crystal  symmetry  case  measured  method  result
Ge<sub>2</sub>Si<sub>3</sub>  No. 15  (110) surface plane, H-terminated 14.0 Å slab  -  r2SCAN meta-GGA  calculated smallest direct gap 1.917 eV
CdZn3S2Se2  Cm  (010) surface, 5.9 Å film  -  r²SCAN+D4  calculated smallest direct gap 2.430 eV
LaInOSe<sub>2</sub>  No. 129  (100) surface plane, 8.2 Å thick film  -  HSE06 hybrid DFT  calculated smallest direct gap 2.399 eV
Mg2Cd3STe4  Cm  -  -  HISS+SOC  calculated smallest direct gap 2.157 eV
Ga<sub>2</sub>BP<sub>3</sub>  No. 8  (010) surface plane, 16.3 Å thick film  -  DFT-LDA  calculated smallest direct gap 0.699 eV
potassium antimony hexafluoride  No. 225  (001) surface plane, 13.6 Å thick film  -  HSE06@PBE  calculated smallest direct gap 7.743 eV
SrPtTeO6  P312  (11-20) surface, 10.5 Å film  -  HISS  calculated smallest direct gap 3.085 eV
La<sub>2</sub>YIn<sub>3</sub>Te<sub>6</sub>  No. 12  -  -  r²SCAN+SOC  calculated smallest direct gap 1.013 eV
Rb<sub>2</sub>AuCuTe<sub>2</sub>  -  (100) film, around 8 Å in thickness, indices relative to the ordered structure's axes, outermost Rb exchanged for Cs  -  DFT-LDA  calculated smallest direct gap 1.255 eV
ScSeS  P-1  (100) surface, 14.9 Å film  -  HSE06 hybrid DFT  calculated smallest direct gap 1.604 eV
KAg3Te2  C2/m  -  -  HSE06 hybrid DFT  calculated smallest direct gap 1.036 eV
TaVMo<sub>2</sub>O<sub>11</sub>  No. 160  -  -  HSE03  calculated smallest direct gap 2.343 eV
Hf<sub>4</sub>S<sub>5</sub>SeTe<sub>2</sub>  No. 6  sheet, 1 layer thick  -  HSE06+D3  calculated smallest direct gap 0.673 eV
Cd<sub>4</sub>HgS<sub>4</sub>Te  No. 8  (010) surface plane, 8.4 Å thick film  -  HSE06 hybrid DFT  calculated smallest direct gap 2.255 eV
NbS<sub>2</sub>H  No. 160  sheet, layer count 4  -  mTASK  calculated smallest direct gap 2.905 eV
PdNiTe  Pnma  (010) surface, 3.7 Å film  -  HSE06 hybrid DFT  calculated smallest direct gap 0.504 eV
laurionite-type BaHOCl  -  (010) surface plane, 11.9 Å thick film  -  HSE12  calculated smallest direct gap 6.084 eV
MgCdS<sub>2</sub>  No. 26  (110) surface plane, 14.1 Å thick film  -  HISS+SOC  calculated smallest direct gap 3.696 eV
zirconium(IV) oxide  -  (110) film, ~7 Å thick, outermost Zr replaced by Sn  -  DFT (PBEsol)  calculated smallest direct gap 2.677 eV
HfPt<sub>2</sub>Se<sub>3</sub>Te<sub>3</sub>  No. 8  -  -  HSE06+D3(BJ)  calculated smallest direct gap 0.873 eV
CdHgS<sub>2</sub>  -  (100) film, t<sub>film</sub> ≈ 10 Å, surface ∥ parent {110}_cubic  -  sX-LDA  calculated smallest direct gap 1.619 eV
GaS<sub>2</sub>  No. 2  sheet, layer count 2  -  HISS  calculated smallest direct gap 2.694 eV; hole mass (harmonic mean over directions) 2.814 m_e
Ag<sub>2</sub>GaBO<sub>4</sub>  No. 82  (100) surface plane, 4.8 Å thick film  -  HSE03  calculated smallest direct gap 2.811 eV
AgCrO3F  C2/m  -  -  HSEsol  calculated smallest direct gap 3.259 eV
orthorhombic lithium indium disulfide  -  (100) surface plane, 3.4 Å thick film  bulk LiInS2 (orthorhombic, Pna21): band gap 3.57 eV (direct)  r2SCAN meta-GGA  calculated smallest direct gap 2.870 eV
ZrSi<sub>2</sub>O<sub>6</sub>  No. 15  (001) surface plane, 10.2 Å thick film  -  r2SCAN meta-GGA  calculated smallest direct gap 4.327 eV
HgZn3Te4  Cm  (010) surface, 6.5 Å film  -  BEEF-vdW  calculated smallest direct gap 1.386 eV
Cd<sub>5</sub>S<sub>3</sub>Se<sub>2</sub>  No. 8  -  -  DFT (PBEsol)  calculated smallest direct gap 0.723 eV
yttrium orthotantalate  No. 109  -  YTaO4 (C2/c): band gap 5.0 eV (transmittance)  GW (G0W0 from PBEsol)  calculated smallest direct gap 5.238 eV
CaH<sub>2</sub>F<sub>4</sub>  No. 70  (010) surface plane, 10.1 Å thick film  -  r2SCAN meta-GGA  calculated smallest direct gap 8.064 eV
Ba<sub>4</sub>PbAt<sub>4</sub>  -  (001) film, around 11 Å in thickness, indices relative to the ordered structure's axes, outermost At exchanged for I  -  TASK  calculated smallest direct gap 1.324 eV
Al<sub>5</sub>As<sub>2</sub>Sb<sub>3</sub>  No. 160  -  -  HSE06 hybrid DFT  calculated smallest direct gap 1.278 eV